SnBrI (#156) was studied in optB88-vdW, where its elastic stiffness constant C33 equals 19.85 GPa and its elastic stiffness constant C44 equals 7.62 GPa.
Within DFT (r2SCAN), Cd₃S₂Se (#164) is found to have an elastic stiffness constant C33 of 124.7 GPa, an elastic stiffness constant C44 of 38.04 GPa, a Poisson's ratio ν_H in the Hill approximation of 0.296, a v_L (polycrystal) of 4.496 km s⁻¹, a transverse acoustic velocity v_T in polycrystalline form of 2.419 km s⁻¹ and a Θ_D (elastic) of 290.7 K.
LiBeP (P4/nmm) was studied in PBE+D3(BJ), where its elastic stiffness constant C33 equals 132.6 GPa, its elastic stiffness constant C44 equals 46.06 GPa, its Poisson's ratio ν_H in the Hill approximation equals 0.214, its v_L (polycrystal) equals 8.103 km s⁻¹, its transverse acoustic velocity v_T in polycrystalline form equals 4.888 km s⁻¹ and its Θ_D (elastic) equals 697.0 K.
Within vdW-DF-C09, cadmium(II) chloride (CdCl₂) (#166) is found to have an elastic stiffness constant C33 of 29.26 GPa, an elastic stiffness constant C44 of 8.72 GPa and a Poisson's ratio ν_H in the Hill approximation of 0.302.
wurtzite indium(III) phosphide was studied in r2SCAN+rVV10, where its elastic stiffness constant C33 equals 139.2 GPa, its elastic stiffness constant C44 equals 27.79 GPa, its Poisson's ratio ν_H in the Hill approximation equals 0.294, its calculated Vickers hardness (empirical relation) equals 5.095 GPa, its v_L (polycrystal) equals 4.932 km s⁻¹ and its transverse acoustic velocity v_T in polycrystalline form equals 2.665 km s⁻¹. In experiments on InP (F-43m), the Knoop hardness is 5.4 GPa and the longitudinal speed of sound is 5.13 km/s. In experiments on InP (zincblende, F-43m), the Poisson's ratio is 0.369 (300 K, stress and strain within {111} plane; derived from measured elastic constants, ultrasonic wave velocity) and the transverse speed of sound is 3.1 km/s (300 K).
Within rev-vdW-DF2, AuAlS2 (P4/mmm) is found to have an elastic stiffness constant C33 of 203.7 GPa and an elastic stiffness constant C44 of 33.00 GPa.
Within PBE+D3(BJ), ordered Cs₀.₅Rb₀.₅Cl (#123) is found to have an elastic stiffness constant C33 of 40.02 GPa, an elastic stiffness constant C44 of 8.29 GPa, a Poisson's ratio ν_H in the Hill approximation of 0.252, a v_L (polycrystal) of 3.013 km s⁻¹, a transverse acoustic velocity v_T in polycrystalline form of 1.736 km s⁻¹ and a Θ_D (elastic) of 178.2 K.
Within DFT (LDA), ordered Sn₀.₁₂₅Ge₀.₁₂₅Si₀.₇₅ (#160) is found to have an elastic stiffness constant C33 of 174.3 GPa, an elastic stiffness constant C44 of 51.94 GPa, a Poisson's ratio ν_H in the Hill approximation of 0.227, a calculated Vickers hardness (empirical relation) of 8.580 GPa, a v_L (polycrystal) of 6.762 km s⁻¹ and a transverse acoustic velocity v_T in polycrystalline form of 4.020 km s⁻¹.
Within DFT (PBEsol), α-copper(I) gallium oxide is found to have an elastic stiffness constant C33 of 499.4 GPa, an elastic stiffness constant C44 of 31.10 GPa, a Poisson's ratio ν_H in the Hill approximation of 0.334, a v_L (polycrystal) of 6.312 km s⁻¹, a transverse acoustic velocity v_T in polycrystalline form of 3.150 km s⁻¹ and a Θ_D (elastic) of 474.6 K.
Within rVV10, YGe2SbTe5 (P3m1) (on the lattice of ScGe2SbTe5) is found to have an elastic stiffness constant C33 of 77.68 GPa and an elastic stiffness constant C44 of 36.72 GPa.
Within DFT (PBEsol), hexagonal diamond elemental silicon is found to have an elastic stiffness constant C33 of 210.1 GPa and an elastic stiffness constant C44 of 47.02 GPa.
Within DFT (PBE), ordered KI₀.₅Br₀.₅ (#123) is found to have an elastic stiffness constant C33 of 35.22 GPa and an elastic stiffness constant C44 of 1.80 GPa.
NaNbO₂ (#194) was studied in DFT (PBE), where its elastic stiffness constant C33 equals 283.7 GPa and its elastic stiffness constant C44 equals 46.11 GPa.
Within DFT (PBEsol), ordered Cd₀.₅Zn₀.₅Se (#115) is found to have an elastic stiffness constant C33 of 77.98 GPa, an elastic stiffness constant C44 of 29.09 GPa, a Poisson's ratio ν_H in the Hill approximation of 0.341, a v_L (polycrystal) of 3.946 km s⁻¹, a transverse acoustic velocity v_T in polycrystalline form of 1.939 km s⁻¹ and a Θ_D (elastic) of 221.6 K.
ordered W₀.₅Mo₀.₅Te₂ (#187) was studied in rev-vdW-DF2, where its elastic stiffness constant C33 equals 46.76 GPa, its elastic stiffness constant C44 equals 20.83 GPa and its Poisson's ratio ν_H in the Hill approximation equals 0.185.
Na2ClBr (R-3m) was studied in DFT (LDA), where its elastic stiffness constant C33 equals 43.93 GPa, its elastic stiffness constant C44 equals 20.63 GPa, its Poisson's ratio ν_H in the Hill approximation equals 0.268, its v_L (polycrystal) equals 4.081 km s⁻¹, its transverse acoustic velocity v_T in polycrystalline form equals 2.296 km s⁻¹ and its Θ_D (elastic) equals 270.4 K.
Within optB88-vdW, GaP (P63/mmc) is found to have an elastic stiffness constant C33 of 19.17 GPa, an elastic stiffness constant C44 of 2.60 GPa and a Poisson's ratio ν_H in the Hill approximation of 0.290. In experiments on GaP (F-43m), the Poisson's ratio is 0.31 (single crystal).
Within GFN1-xTB (tight binding), MoSi4C5 (P3m1) is found to have an elastic stiffness constant C33 of 337.8 GPa and an elastic stiffness constant C44 of 84.11 GPa.
Within DFT (PBEsol), PbSiGe₂ (#115) is found to have an elastic stiffness constant C33 of 83.99 GPa, an elastic stiffness constant C44 of 35.81 GPa, a Poisson's ratio ν_H in the Hill approximation of 0.280, a v_L (polycrystal) of 3.935 km s⁻¹, a transverse acoustic velocity v_T in polycrystalline form of 2.177 km s⁻¹ and a Θ_D (elastic) of 244.3 K.
BBiO4 (I-4) was studied in AM05, where its elastic stiffness constant C33 equals 32.56 GPa, its elastic stiffness constant C44 equals 15.96 GPa, its Poisson's ratio ν_H in the Hill approximation equals 0.329, its v_L (polycrystal) equals 2.932 km s⁻¹, its transverse acoustic velocity v_T in polycrystalline form equals 1.480 km s⁻¹ and its Θ_D (elastic) equals 206.7 K.
Within DFT (PBE), gallium(III) nitride (GaN) is found to have an elastic stiffness constant C33 of 354.1 GPa, an elastic stiffness constant C44 of 89.25 GPa, a Poisson's ratio ν_H in the Hill approximation of 0.246, a calculated Vickers hardness (empirical relation) of 15.77 GPa, a v_L (polycrystal) of 7.243 km s⁻¹ and a transverse acoustic velocity v_T in polycrystalline form of 4.204 km s⁻¹. Experiment gives it a C33 of 398 GPa (single crystal, 300 K), a C44 of 101 GPa (wurtzite), a Poisson's ratio of 0.18 (single crystal, 298 K), a Knoop hardness of 10.8 GPa (wurtzite, 300 K), a longitudinal speed of sound of 7.799 km/s (single crystal, average of measured single-crystal elastic constants) and a transverse speed of sound of 4.444 km/s (single crystal, average of measured single-crystal elastic constants).
trigonal Se (P3121) was studied in DFT (PBE), where its elastic stiffness constant C33 equals 70.31 GPa, its elastic stiffness constant C44 equals 11.84 GPa and its Poisson's ratio ν_H in the Hill approximation equals 0.225. As measured, it has a C33 of 83.6 GPa (at room temperature, on a single crystal), a C44 of 14.8 GPa (trigonal, single crystal, 298 K) and a Poisson's ratio of 0.27.
Within DFT (PBEsol), BaPbSn2O6 (P4/mmm) is found to have an elastic stiffness constant C33 of 290.1 GPa, an elastic stiffness constant C44 of 85.04 GPa, a Poisson's ratio ν_H in the Hill approximation of 0.259, a v_L (polycrystal) of 5.825 km s⁻¹, a transverse acoustic velocity v_T in polycrystalline form of 3.323 km s⁻¹ and a Θ_D (elastic) of 458.8 K.
Within DFT (LDA), α-SnO (P4/nmm) (started as P4/nmm) is found to have an elastic stiffness constant C33 of 44.08 GPa and an elastic stiffness constant C44 of 29.98 GPa.
Within RPBE, rhombohedral GeSe (R3m) (remark: doubtful: it relaxed to a cell whose proportions differ from the given one's by over 8%) is found to have an elastic stiffness constant C33 of 16.90 GPa, an elastic stiffness constant C44 of 18.51 GPa, a Poisson's ratio ν_H in the Hill approximation of 0.214, a v_L (polycrystal) of 3.061 km s⁻¹, a transverse acoustic velocity v_T in polycrystalline form of 1.845 km s⁻¹ and a Θ_D (elastic) of 207.4 K.
Within WC, Cu₂InGaO₄ (#164) is found to have an elastic stiffness constant C33 of 392.1 GPa, an elastic stiffness constant C44 of 16.87 GPa, a Poisson's ratio ν_H in the Hill approximation of 0.378, a v_L (polycrystal) of 5.597 km s⁻¹, a transverse acoustic velocity v_T in polycrystalline form of 2.482 km s⁻¹ and a Θ_D (elastic) of 359.6 K.
Within DFT (PBE), rutile hafnium dioxide (#136) is found to have an elastic stiffness constant C33 of 466.5 GPa, an elastic stiffness constant C44 of 104.2 GPa, a Poisson's ratio ν_H in the Hill approximation of 0.289, a v_L (polycrystal) of 6.196 km s⁻¹, a transverse acoustic velocity v_T in polycrystalline form of 3.373 km s⁻¹ and a Θ_D (elastic) of 480.2 K. Experiment gives HfO2 (P21/c) a Debye temperature of 484 K (polycrystal, from elastic constants, from sonic-resonance elastic moduli). Experiment gives HfO2 (phase not stated) a Poisson's ratio of 0.2.
Within DFT (PBEsol), wurtzite MgO (P63mc) (on the lattice of ZnO) is found to have an elastic stiffness constant C33 of 175.4 GPa, an elastic stiffness constant C44 of 48.91 GPa, a Poisson's ratio ν_H in the Hill approximation of 0.326, a v_L (polycrystal) of 8.198 km s⁻¹, a transverse acoustic velocity v_T in polycrystalline form of 4.168 km s⁻¹ and a Θ_D (elastic) of 609.8 K. As measured, unstrained MgO (Fm-3m) has a transverse speed of sound of 6.04 km/s (isotropic average) and a Debye temperature of 950 K (from elastic constants, approximate value). As measured, unstrained MgO (rock salt, Fm-3m) has a Poisson's ratio of 0.18 (293 K) and a longitudinal speed of sound of 9.709 km/s (293 K, Hill average of single-crystal constants, resonance).
Within PBE+D3(BJ), WSSe (P-3m1) is found to have an elastic stiffness constant C33 of 51.41 GPa, an elastic stiffness constant C44 of 11.09 GPa and a Poisson's ratio ν_H in the Hill approximation of 0.251.
wurtzite cadmium(II) telluride (#186) was studied in DFT (PBE), where its elastic stiffness constant C33 equals 61.32 GPa, its elastic stiffness constant C44 equals 11.44 GPa, its Poisson's ratio ν_H in the Hill approximation equals 0.351, its v_L (polycrystal) equals 3.145 km s⁻¹, its transverse acoustic velocity v_T in polycrystalline form equals 1.506 km s⁻¹ and its Θ_D (elastic) equals 153.0 K. Experiment gives CdTe (F-43m) a Debye temperature of 162.7 K (single crystal, from elastic constants). Experiment gives CdTe (zincblende, F-43m) a Poisson's ratio of 0.41, a longitudinal speed of sound of 3.4 km/s (300 K) and a transverse speed of sound of 1.7 km/s (300 K).
Within DFT (LDA), BaSnO₂ (#99) is found to have an elastic stiffness constant C33 of 62.67 GPa and an elastic stiffness constant C44 of 45.06 GPa.
trigonal Te (P3221) was studied in DFT (PBE), where its elastic stiffness constant C33 equals 65.12 GPa, its elastic stiffness constant C44 equals 31.03 GPa, its Poisson's ratio ν_H in the Hill approximation equals 0.190, its v_L (polycrystal) equals 2.580 km s⁻¹, its transverse acoustic velocity v_T in polycrystalline form equals 1.596 km s⁻¹ and its Θ_D (elastic) equals 160.7 K. When it is measured, the C33 is 70.8 GPa (trigonal, single crystal, 298 K), the C44 is 31.2 GPa (trigonal, single crystal, constant electric field), the Poisson's ratio is 0.33 (hexagonal), the longitudinal speed of sound is 2610 m/s (hexagonal, 293 K), the transverse speed of sound is 1.41 km/s (polycrystal, 98% dense, ultrasonic pulse-echo) and the Debye temperature is 153 K (trigonal).